Simulation summary

1. gamma-TiAl (No. 123): DFT-r2SCAN bulk elastic modulus 121 GPa; vs lab value: TiAl (γ, P4/mmm): bulk modulus = 110 GPa (298 K)
2. 2H-MoSSe (P63mc), -1% biaxial strain in the (0001) plane: rev-vdW-DF2 average volume per atom 19 Å³ per atom
3. CdTe, under 1.5 GPa pressure: DFT-PBE m_h* (harmonic average over directions) 0.149 mₑ; vs lab value: CdTe (F-43m) at ambient pressure: hole mass = 0.72 m_e
4. HfPt2Sn (Fm-3m), on the lattice of HfNi2Sn: DFT-PBEsol DOS within ~0.2 eV of E_F 0.455 states/eV per atom, avg. Fermi velocity v_F 6.569 10⁵ m/s
5. rhombohedral MgZnO2 (No. 166), +1.6% uniaxial deformation along [1-100], cell otherwise fixed: PET-OMAD-S (machine-learned potential) energy difference ΔE with respect to the unstrained lattice 2.336 meV atom⁻¹, tension-positive uniaxial stress 4.705 GPa
6. antiperovskite Ca3NSb: HSE03 calculated energy band gap 0.9 eV
7. rhombohedral Al4P3As (No. 160): DFT-PBEsol ε_s 11
8. NaCl: DFT-PBEsol Voigt-Reuss-Hill Poisson ratio ν_VRH 0.259, longitudinal wave velocity of the polycrystalline aggregate 4.627 km s⁻¹, isotropic aggregate V_S 2.641 km s⁻¹, Debye characteristic temperature from elastic data 312.3 K; vs lab value: Poisson's ratio = 0.25 (cubic, polycrystal, 293 K), longitudinal speed of sound = 4.528 km/s (rock salt, 297 K, Hill average of measured single-crystal constants, resonance), transverse speed of sound = 2.628 km/s (halite), Debye temperature = 321 K (cubic, single crystal)
9. AlBN2 (P-4m2), +4.5% biaxial strain in the (001) plane, other dimensions held: PET-MAD-S 1.6 (machine-learned potential) energy difference ΔE with respect to the unstrained lattice 56.60 meV atom⁻¹, average in-plane stress (tensile positive) 22.75 GPa
10. CuAu-ordered GaAlAs2: DFT-PBEsol G_H 41.21 GPa, isotropic Young's modulus in the Voigt–Reuss–Hill (VRH) scheme 103.5 GPa, Voigt-Reuss-Hill Poisson ratio ν_VRH 0.256, Vickers hardness H_V from an empirical formula 6.223 GPa, longitudinal wave velocity of the polycrystalline aggregate 5.286 km s⁻¹
11. hexagonal RuIr (No. 187): DFT-r2SCAN DOS within ~0.2 eV of E_F 0.903 states/eV per atom, avg. Fermi velocity v_F 5.392 10⁵ m/s
12. vacancy-ordered double perovskite Rb2PdBr6: PET-OMat-S (machine-learned potential) average volume per atom 34 Å³ per atom; vs lab value: volume = 27.94 Å³/atom (diffraction)
13. hexagonal BN (No. 187), -4.5% biaxial strain parallel to (0001), zero out-of-plane strain: GW (G₀W₀@PBE) calculated energy band gap 6.3 eV; vs lab value: unstrained BN (P-6m2): optical gap = 6.04 eV (deep-UV cryogenic micro-photoluminescence of the exciton)
14. rock-salt GaTe: PBE+D3(BJ) calculated energy band gap 0.0 eV; vs lab value: GaTe (C2/m): band gap = 1.65 eV (micro-photoluminescence)
15. trigonal Mg3Sb2: GW (G₀W₀@PBE) calculated smallest valence-to-conduction band gap at the same k-point 1.692 eV
16. cubic K (No. 229), +2% uniaxial deformation along [110], cell otherwise fixed: DFT-PBEsol EPC constant λ 0.136, electronic mean free path ℓ at 300 K 33.78 nm; vs lab value: unstrained K (Im-3m): electron–phonon coupling constant = 0.11 (point-contact (transport-like) lambda, free-electron model, point-contact spectroscopy)